Computed values

## rhombohedral Lu2 O6 Sc1 Y1 in No. 146, biaxial ε_∥ = +0.5%, (11-20) plane
PET-OMat-S (machine-learned potential) results
energy relative to the unstrained cell: 0.507 meV/atom
mean in-plane stress, positive in tension: 1.153 GPa

## monoclinic Ge1 Li4 O4 Zn1 in No. 12
GGA-PBEsol results
volume: 10 Å³/atom

## bcc iron in No. 229
r2SCAN meta-GGA results
net moment: 2.7 μB/atom
measured: saturation moment per atom = 2.2 μB (bulk)

## orthorhombic Al1 Au1 Pt1 Ru1 in No. 47, pressurized to 9 GPa
MACE-MPA-0 (machine-learned potential) results
volume: 15 Å³/atom

## trigonal Al1 In1 N3 Sc1 in No. 156, under +1.8% shear between [1-100] and [0001]
GGA-PBE results
hole mass (harmonic mean over directions): 0.606 m_e
energy relative to the unstrained cell: 1.226 meV/atom
shear stress: 1.985 GPa

## cubic tetramanganese nitride in No. 221
PET-OMat-S (machine-learned potential) results
volume: 11 Å³/atom
measured: volume = 11.57 Å³/atom (diffraction)

## rhombohedral Al1 Ga2 In1 O6 in No. 146, -2% uniaxial strain parallel to [11-20]
GGA-PBEsol results
volume: 10 Å³/atom

## hexagonal Ti1 V1 in No. 187
GGA-PBEsol results
density of states within about 0.2 eV of the Fermi level: 1.754 states/eV per atom
mean Fermi velocity: 2.461 10⁵ m/s

## hexagonal Li1 Si1 Y1 in No. 189, under biaxial strain of -3.6% in the (0001) plane, other dimensions fixed
GGA-PBEsol results
mean distance to the nearest neighbour: 2.709 Å
shortest distance from Si to its first shell of neighbours: 2.606 Å
longest distance from Si to its first shell of neighbours: 2.902 Å

## Ti2CSn MAX phase in No. 194, under biaxial strain of +1.6% in the (0001) plane, other dimensions fixed
GGA-PBEsol results
remark: without LO-TO splitting
top optical phonon: 603 cm-1

## rhombohedral Al2 As1 Ga3 P4 in No. 160
GGA-PBE results
volume: 21 Å³/atom

## orthorhombic Ge3 O8 Ti1 in No. 71
GGA-PBE results
energy of formation: -1.9 eV/atom

## O2 Pb1 Sn1, two-dimensional crystal, +0.5% in-plane uniaxial strain perpendicular to the shortest lattice vector
MS2 results
mean electron mass: 0.49 m_e

## TaNbC2 in P-6
AM05 results
density of states within about 0.4 eV of the Fermi level: 0.582 states/eV per atom

## In2AlSbAs2 in P3m1
GGA-PBEsol results
lowest optical phonon at the zone centre (negative if imaginary): 28.68 cm⁻¹

## Ge2MoCrS6, sheet
GGA-PBE results
remark: not the ground state
work function: 5.2 eV